We ran DFT (r2SCAN) on MgCd2S2Se (space group I-4m2) (+1.6% biaxial strain in the (001) plane) (remark: without LO-TO splitting) and found that its highest zone-center phonon frequency is 335 cm⁻¹.
When LaNi2P2 (space group I4/mmm) (at 7.5 GPa) is calculated with hybrid DFT (HSE06), the density of states within about 0.2 eV of the Fermi level is 0.263 states/eV per atom.
We ran EAM (force field) on Au₅Ag (space group Cmmm) (remark: without LO-TO splitting) and found that its highest zone-center phonon frequency is 143 cm⁻¹.
When LiScSTe (space group P3m1) is calculated with HLE16, the mean electronic relative permittivity is 6.982 and the long-wavelength refractive index (mean over directions) is 2.642.
We ran DFT (PBEsol) on ZnZr₃O (space group Pm-3m) and found that its density of states within about 0.4 eV of the Fermi level is 0.906 states/eV per atom and its highest zone-centre vibration of the computed cell is 540.1 cm⁻¹.
When KNaSr₂Br₆ (space group R3) is calculated with DFT-LDA, the formation energy is -2.3 eV per atom.
When Nb₃N (space group P-6m2) (cell parameters taken from Re₃N) is calculated with DFT (PBEsol), the lowest optical phonon at the zone centre (negative if imaginary) is -144.3 cm⁻¹.
We ran DFT (r2SCAN) on Al₂Se₅ (space group I4/m) (+1% equibiaxial strain in (001)) and found that its lowest optical phonon at the zone centre (negative if imaginary) is 89.07 cm⁻¹, its mean electronic relative permittivity is 8.006, its long-wavelength refractive index (mean over directions) is 2.829 and its birefringence (extraordinary less ordinary index) is -0.711.
We ran DFT (r2SCAN) on antiperovskite Mg₃NBi (under 10 GPa pressure) (remark: without LO-TO splitting) and found that its highest zone-center phonon frequency is 525 cm⁻¹.
When BaAuInGa2 (space group Imm2) is calculated with LAK (remark: doubtful: it includes the strain energy of another functional's geometry), the formation energy is -0.5 eV per atom.
We ran DFT (PBEsol) on ZrWN (space group P31m) (cell parameters taken from TiWN) and found that its resistivity at 300 K is 21 μΩ cm.
We ran r2SCAN+rVV10 on CoTeI (space group Pmmn) (+1.6% uniaxial strain parallel to [100]) (remark: without LO-TO splitting) and found that its highest zone-center phonon frequency is 254 cm⁻¹.
We ran DFT (r2SCAN) on CsRb₂LaI₆ (space group R3) and found that its density is 3.530 g/cm³, its mean distance to the nearest neighbour is 3.346 Å, its lattice constant a is 9.136 Å, its lattice constant c is 23.51 Å and its mean distance from the La site to its 6 nearest neighbours is 3.193 Å.
We ran r2SCAN+D3(BJ) on CsLi₂ScBr₆ (space group R-3) and found that its volume is 34 Å³ per atom.
We ran DFT (PBEsol) on YNbO₄ (space group P2/c) and found that its hole mass (harmonic mean over directions) is 1.722 m_e, its shear modulus (Hill average) is 69.50 GPa, its Young's modulus (Hill average) is 182.2 GPa, its Poisson's ratio (Hill average) is 0.311 and its longitudinal speed of sound in a polycrystal is 6.693 km/s.
We ran DD-PBE0 on TlPN₂ (space group Fd-3m) and found that its computed smallest direct gap is 1.942 eV.
We ran DFT (PBEsol) on ordered Mg₀.₅Zn₀.₅Se (space group P-4m2) and found that its highest zone-centre vibration of the computed cell is 303.5 cm⁻¹ and its energy of mixing from ZnSe and MgSe in the F-43m structure is 16.23 meV/atom.
We ran DFT (PBEsol) on NiAs-type CoS and found that its density of states within about 0.4 eV of the Fermi level is 0.778 states/eV per atom and its highest zone-centre vibration of the computed cell is 407.8 cm⁻¹.
In the lab, Cs2PoI6 (Fm-3m) shows a volume of 45.52 Å³/atom (diffraction). When Cs₂PoI₆ (space group I4/m) is calculated with DFT (PBEsol), the volume is 45 Å³ per atom.
When Cd3In3P3Se2S (space group Cm) (at 1 GPa) is calculated with SevenNet-l3i5 (machine-learned potential) (remark: without LO-TO splitting), the highest zone-center phonon frequency is 322 cm⁻¹.
When ZrMoW₄ (space group F-43m) is calculated with DFT (PBEsol), the density of states within about 0.2 eV of the Fermi level is 1.166 states/eV per atom, the shear modulus (Hill average) is 77.18 GPa, the Young's modulus (Hill average) is 209.9 GPa, the elastic constant C11 is 328.8 GPa, the elastic constant C12 is 210.0 GPa and the elastic constant C44 is 91.92 GPa.
In the lab, MgS (Fm-3m) shows a highest zone-centre phonon of 240 cm⁻¹ (infrared spectroscopy). When MgS (space group P6₃mc) is calculated with MACE-MPA-0 (machine-learned potential) (remark: without LO-TO splitting), the highest zone-center phonon frequency is 399 cm⁻¹.
We ran rVV10 on SnBrI (space group C2/m) (cell parameters taken from PbBrI) and found that its computed band gap is 1.6 eV.
In experiments on CeCuOS (P4/nmm), the volume is 16.06 Å³/atom (diffraction). When CeCuOS (space group P4/nmm) is calculated with DFT (PBEsol), the volume is 15 Å³ per atom.